Compound, Space group, System, experiment, Functional, Remark, Result
hafnium chromium silicide Hf2CrSi2, "P4/mbm, no. 127", "(100)-oriented surface, 12.8 Å thick", -, GGA-PBEsol, -, D(E) averaged from about 0.2 eV below to about 0.2 eV above EF 0.561 states/eV per atom; spin polarization near the Fermi level -15.78 %; highest spin moment of any atom 2.097 Bohr magnetons
Sc-Zr-Co compound ScZr3Co8, "R3m, no. 160", "lutetium on the scandium site (Lu_Sc), 1 out of 4", -, r2SCAN+SOC, doubtful: it includes the strain energy of another functional's geometry, energy of substitution 0.31 eV
ordered Ga0.25Al0.75Sb, "Cc, no. 9", "germanium on the aluminum site (Ge_Al) (site 1 of 3), 1 out of 12", -, SOGGA, -, calculated largest energy gap near the Fermi level 0.271 eV; calculated energy of the lowest unoccupied state relative to the highest occupied state 0.000 eV
MoNb3CN2, "Immm, no. 71", -, -, r²SCAN, -, atomic volume 11.8 Å³/atom
ordered Mg0.4Zn0.6Se0.8Te0.2, "R3m, no. 160", "(11-20)-oriented surface, 6.2 Å thick", -, SevenNet-l3i5 (machine-learned potential), -, surface energy γ 0.34 J/m^2
Y-Pd-Al compound YPd2Al3, "P6/mmm, no. 191", "neutral palladium vacancy (V_Pd), 54-atom simulation cell, with respect to the elemental phases", -, r²SCAN, -, formation energy 2.54 eV
Co-Ni-Ag compound Co5NiAg2, "Cm, no. 8", "indium on the silver site (In_Ag) (next to 2 Ag and 11 Co), 1 out of 6", -, GGA-PBEsol, -, a-axis length 9.103 angstrom; b 2.595 angstrom; lattice constant c 8.773 angstrom; average of the 13 shortest interatomic distances from the doping site 2.696 angstrom; change in cell volume per atom 0.721 %
Mg2SiO4, Fd-3m, -, volume 9.36 Å³/atom (diffraction), r²SCAN, -, atomic volume 9.3 Å³/atom
Hf3Zr2SSe9, Cm, "sheet, 2 layers", -, r2SCAN+D3(BJ), -, cleaving energy 0.37 J/m^2
Ru-Pt-Ni-Al compound Ru2PtNiAl4, "P4mm, no. 99", "(110)-oriented surface, 10.6 Å thick", -, GGA-PBEsol, -, D(E) averaged from about 0.2 eV below to about 0.2 eV above EF 0.542 states/eV per atom
ordered LiSi0.5Ge1.5As3, "P1, no. 1", -, -, PET-MAD-S 1.6 (machine-learned potential), -, atomic volume 22.7 Å³/atom
ordered Mg0.25Cd0.75O, "Cmmm, no. 65", "neutral cadmium vacancy (V_Cd) (site 1 of 2), simulation box of 32 atoms", -, HSE06, -, calculated largest energy gap near the Fermi level 1.502 eV; calculated energy of the lowest unoccupied state relative to the highest occupied state 0.000 eV
tungsten aluminum selenide W4AlSe8, "F-43m, no. 216", "chlorine on the selenium site (Cl_Se) (4-fold site), 1 out of 16", -, HSE06, -, D(E) averaged from about 0.4 eV below to about 0.4 eV above EF 0.240 states/eV per atom
Mn-Ir-Rh compound Mn2Ir9Rh, "P4/mmm, no. 123", "gold on the rhodium site (Au_Rh), 1 out of 4", -, r²SCAN, -, a-axis length 3.827 angstrom; lattice constant c 11.50 angstrom; average of the 12 shortest interatomic distances from the doping site 2.762 angstrom; change in cell volume per atom 0.458 %
Sc-Hf-Ir-Co compound ScHfIrCo, "F-43m, no. 216", "(110)-oriented surface, 4.5 Å thick", -, BEEF-vdW, -, D(E) averaged from about 0.2 eV below to about 0.2 eV above EF 0.799 states/eV per atom; spin polarization near the Fermi level -5.19 %; highest spin moment of any atom 0.334 Bohr magnetons
Ni5GeAs2, "Immm, no. 71", "(001)-oriented surface, 16.8 Å thick", -, LDA, -, D(E) averaged from about 0.2 eV below to about 0.2 eV above EF 0.621 states/eV per atom